Calculated properties

Sn$_2$STe [R$\bar{3}$m, #166], (11$\bar{2}$0) surface plane, 8.5 Å thick film by hybrid DFT (HSE06) → electron affinity 3.66 eV
YNbO$_4$ [P2$_1$, #4], (100) surface plane, 10.2 Å thick film by HSE03 → electron affinity 3.79 eV
SnGeN$_2$ [Ima2, #46], (010) surface plane, 3.9 Å thick film by PBE0@PBE → electron affinity 3.23 eV
MgZn$_3$O$_4$ [R$\bar{3}$m, #166], (11$\bar{2}$0) surface plane, 6.1 Å thick film by HSE03 → electron affinity 4.01 eV
Al$_5$P$_2$As$_3$ [R3m, #160], (11$\bar{2}$0) surface plane, 8.0 Å thick film by HSEsol → electron affinity 4.12 eV
BiBr$_3$, titanium incorporated on the bismuth sublattice ($\mathrm{Ti_{Bi}}$) in a sheet, 12.5% Ti doping by DFT (PBE) → electron affinity 4.91 eV
phenacite-type Ge$_3$N$_4$, (0001) surface plane, 7.7 Å thick film by DFT (PBEsol) → electron affinity 5.14 eV
Sb$_2$Se$_3$ [Pnma, #62], two-dimensional (2D) nanosheet, 1-layer by rSCAN → electron affinity 4.36 eV [lab value: Sb2Se3 (Pnma): electron affinity = 4.15 eV]
NaAgClBr [R3m], (11-20) surface, 4.1 Å film by hybrid DFT (HSE06) → electron affinity 3.08 eV
FeSi, thin film exposing the (001) face, approximately 9 Å thick, with Pd on the outermost Fe sites by DFT (PBEsol) (remark: doubtful) → electron affinity 4.56 eV
B1 MgS, (001) surface plane, 7.8 Å thick film by WC → electron affinity 2.76 eV
SnS2 [Fd-3m], (001) surface, 10.6 Å film by PW91 → electron affinity 5.15 eV [lab value: SnS2 (2H polytype, hexagonal layered, P-3m1): electron affinity = 4.16 eV (single crystal, (001) face, 300 K, IPES and XPS secondary electron cut-off)]
CuZnO2, (110) film, about 8 Å thick ({110} on the underlying tetragonal axes), with Pb for the outermost Cu by HSE03 → electron affinity 4.04 eV
SnSi$_2$Ge$_3$ [Cm, #8], (010) surface plane, H-passivated thin film, t = 8.1 Å by DFT (PBE) → electron affinity 3.11 eV
InSe [R3m, #160], two-dimensional (2D) nanosheet, 3L by r²SCAN+D3(BJ) → electron affinity 4.52 eV [lab value: InSe (layered, R3m): electron affinity = 4.45 eV (few layers)]
Ge [P43212], (001) surface, 7.0 Å film, hydrogen-capped by DFT (r2SCAN) → electron affinity 3.57 eV
LaI$_3$ [R$\bar{3}$, #148], two-dimensional (2D) nanosheet, 1-layer by vdW-DF-cx → electron affinity 3.77 eV
InGaS$_2$ [R3m, #160], two-dimensional (2D) nanosheet, 2L by PBE+D3(BJ) (remark: doubtful) → electron affinity 4.91 eV
Li$_2$TaSbO$_6$ [R$\bar{3}$, #148], (11$\bar{2}$0) surface plane, 7.8 Å thick film by DFT (PBE) → electron affinity 5.03 eV
TiGeO4 [Cmmm], (010) surface, 6.4 Å film by DFT (r2SCAN) → electron affinity 5.96 eV
GaAlNP [R3m], (11-20) surface, 8.6 Å film by DFT (PBEsol) → electron affinity 4.45 eV
Ga$_2$AsN [Cm, #8], (010) surface plane, 16.0 Å thick film by DFT (PBEsol) → electron affinity 4.15 eV
rutile SnO$_2$ [P4$_2$/mnm, #136], (100) surface plane, 4.8 Å thick film by DFT (r2SCAN) → electron affinity 6.21 eV [lab value: SnO2 (P42/mnm): electron affinity = 4.3 eV]
AsBr2KSn2(11-20) slab [P-6m2, no. 187], 4.2 Å film by hybrid DFT (HSE06) → electron affinity 3.06 eV